DFT results

With DFT-r2SCAN, we obtain for Ag3AuCd2O8 (space group P-1) (-1.2% biaxial strain in the (010) plane) a volume of 12.4 Å³/atom.
Calculations on strontium pyrotantalate (space group C2/m) (with the lattice vectors of Sr$_{2}$Bi$_{2}$O$_{7}$) with DFT-HSE06 yield a theoretical band gap of 5.67 eV. Experiment gives unstrained Sr2Ta2O7 (Cmcm) a band gap of 4.6 eV.
With PET-MAD-S 1.6 (machine-learned potential), we obtain for Pb$_{2}$HgSe$_{2}$Te (space group Cm) an energy of formation of -0.43 eV/atom.
With DFT-HSE06, we obtain for InAl$_{7}$P$_{2}$As$_{6}$ (space group Pm) a theoretical smallest direct gap of 2.136 eV and a hole mass (harmonic mean over directions) of 0.270 m_e.